tetragonal InGaN2 (space group No. 115), (110) plane strained biaxially by -1% by HSE06@PBE => theoretical smallest direct gap 1.341 eV [experiment: In0.5Ga0.5N (alloy, wurtzite, P63mc): band gap = 1.75 eV (film, 295 K, optical absorption)]
trigonal MgHgZnTe3 (space group No. 156) by DFT-PBEsol => elastic Debye temperature 168.3 K
beta-Sn (space group I41/amd), at 3 GPa by DFT (LDA) (remark: without LO-TO splitting) => highest zone-center phonon frequency 149 cm⁻¹ [experiment: Sn (β-Sn, I41/amd) at ambient pressure: highest zone-centre phonon = 132.5 cm⁻¹ (Γ5 mode, neutron scattering)]
tetragonal LaSi2 (space group No. 139) by DFT-PBEsol => density 4.409 g/cm³, mean distance to the nearest neighbour 2.472 Å, lattice constant a 4.250 Å, lattice constant c 8.135 Å, mean distance from the Si site to its first shell of neighbours 2.232 Å [experiment: LaSi2 (tetragonal, ThSi2 type, I41/amd): density = 5 g/cm³]
Nb4Ru2CN (space group P-3m1) by DFT-PBEsol => density 9.247 g/cm³, mean distance to the nearest neighbour 2.300 Å, lattice constant a 3.043 Å, lattice constant c 13.43 Å, mean distance from the Ru site to its 12 nearest neighbours 2.896 Å
α-Hf by DFT (LDA) => volume 20.9 Å³ per atom [experiment: volume = 22.38 Å³/atom (diffraction)]
rhombohedral GeC (space group No. 166), uniaxial [0001] strain of -1.2% by DFT-PBEsol => longitudinal speed of sound in a polycrystal 7.801 km/s, transverse speed of sound in a polycrystal 4.838 km/s, elastic Debye temperature 691.3 K
O3-NaScO2 by DFT-PBEsol (remark: doubtful; without LO-TO splitting) => highest zone-center phonon frequency 531 cm⁻¹